DFT (PBEsol) gives CaAl2SnO6 in R32 (at 5 GPa) a calculated minimum direct band gap of 1.304 eV.
HSE06+D3(BJ) predicts that GaAl2As2P in P3m1 has a calculated minimum direct band gap of 2.277 eV.
HSEsol gives Br2 Pb1 in P6_3mc a calculated minimum direct band gap of 3.292 eV. Experimentally, Br2 Pb1 (Pnma) has a band gap of 4.1 eV (8 K, two-photon excitation spectroscopy).
PBE+D3(BJ) predicts that In1 Sb1 Se2 Te1 in R3m (remark: doubtful: the gap is so narrow that the bands may be crossed or inverted) has a calculated minimum direct band gap of 0.282 eV.